With r2SCAN+rVV10, we obtain for Mg₃MnO₄ (space group Cmmm) a mean electron mass of 0.35 electron masses.
With r²SCAN, we obtain for LaCoO3 (space group R-3c) (-1% biaxial strain in the (0001) plane) a lattice constant a of 5.374 Å, a lattice constant c of 13.07 Å, a density of 7.494 g/cm³, a mean distance to the nearest neighbour of 2.013 Å, a shortest distance from Co to its first shell of neighbours of 1.917 Å and a longest distance from Co to its first shell of neighbours of 1.917 Å. Measurements on unstrained LaCoO3 (perovskite, R-3c) find a = 3.824 Å and a density of 7.3 g/cm³ (from unit-cell volume).
With PET-OMAD-S (machine-learned potential), we obtain for Al₂GaN₂As (space group I4mm) (remark: without LO-TO splitting) a top optical phonon of 649 cm⁻¹.
Calculations on CaCu₂Se₂ (space group P3̄m1) with AFQMC yield a cohesive energy of 3.796 eV/atom.
With r2SCAN+rVV10, we obtain for α-tin selenide (space group Pnma) (+2.25% shear strain between [010] and [001]) a theoretical smallest direct gap of 1.142 eV. In the lab, unstrained SnSe (orthorhombic layered Pmcn, Pnma) shows a smallest direct gap of 1.05 eV (300 K, polarised white-light reflection/transmission).
Calculations on CaAlBr₆ (space group Fm3̄m) with r²SCAN yield a density of 2.984 g/cm³, a mean distance to the nearest neighbour of 2.524 Å, a lattice constant a of 10.68 Å and a mean distance from the Br site to its first shell of neighbours of 2.475 Å.
With GGA-PBEsol, we obtain for WMo₄Si₃ (space group I4/mcm) (+0.75% shear strain between [100] and [001]) a theoretical band gap of 0.00 eV.
Calculations on La₃Pb₇ (space group Cmmm) with GGA-PBEsol yield a lowest optical phonon at the zone centre (negative if imaginary) of 30.02 cm⁻¹.
With GGA-PBEsol, we obtain for NaMnPO₅ (space group P1̄) a volume of 10.4 Å³ per atom.
With rVV10, we obtain for TiZrTaSe₆ (space group P3m1) a volume of 23.7 Å³ per atom.
Calculations on Ta₅CoSi₂ (space group P4̄m2) with GGA-PBEsol yield a bulk modulus of 215 GPa.
With r²SCAN, we obtain for TiNbAl6 (space group Cmme) (at 8 GPa) a longest distance from Al to its first shell of neighbours of 2.829 Å and a change in volume of -5.509 %.
With r²SCAN, we obtain for Pb₃SnS₄ (space group Cmmm) an energy of formation of -0.60 eV per atom.
Calculations on C₃H₂₀N₄O₁₀ (space group Fmm2) (at 3 GPa) with r2SCAN+D3(BJ)-ATM yield a volume of 7.2 Å³ per atom. In the lab, C3H20N4O10 (Fmm2) at ambient pressure shows a volume of 8.10 Å³/atom (diffraction).
With mBEEF, we obtain for CrCo (space group R3̄m) a volume of 10.4 Å³ per atom.
With TM, we obtain for In₃BN₂P₂ (space group P3m1) (at 6 GPa) a volume of 16.0 Å³ per atom.
With rVV10, we obtain for C₄Cl₃CoO₄Si (space group R3) (at 1.5 GPa) (remark: doubtful) a hole mass (harmonic mean over directions) of 7.979 m_e.
With r²SCAN, we obtain for Zr₈In₄Cd₃Ga (space group I4/mmm) a lattice constant a of 6.281 Å, a lattice constant c of 17.28 Å, a density of 7.774 g/cm³, a mean distance to the nearest neighbour of 3.071 Å, a shortest distance from In to its first shell of neighbours of 3.129 Å and a longest distance from In to its first shell of neighbours of 3.141 Å.
With GGA-PBEsol, we obtain for Sr₄In₂Zn₆Sn₃Ge₅ (space group Fmm2) (-0.75% biaxial strain in the (001) plane) an energy relative to the unstrained cell of 0.913 meV/atom and a mean in-plane stress, positive in tension of -0.907 GPa.
Calculations on pyrochlore lanthanum zirconate (-2% biaxial strain in the (001) plane) with GGA-PBEsol yield a volume of 13.7 Å³ per atom. Experimentally, unstrained La2Zr2O7 (Fd-3m) has a volume of 14.35 Å³/atom (diffraction).
With r2SCAN+rVV10, we obtain for NiTa₂Cl₁₂ (space group P1̄) (-3.6% uniaxial strain along [100]) (remark: doubtful) a hole mass (harmonic mean over directions) of 3.885 m_e.
With PET-OMat-S (machine-learned potential), we obtain for NbSn (space group R3̄m) an energy relative to the I4/mmm structure of 123.9 meV/atom.
With GGA-PBEsol, we obtain for PbHgSe₂ (space group P4/mmm) a volume of 25.3 Å³ per atom.
Calculations on Ba₂Sr₂PbGeS₈ (space group Pm) with ωB97X yield a theoretical band gap of 7.13 eV.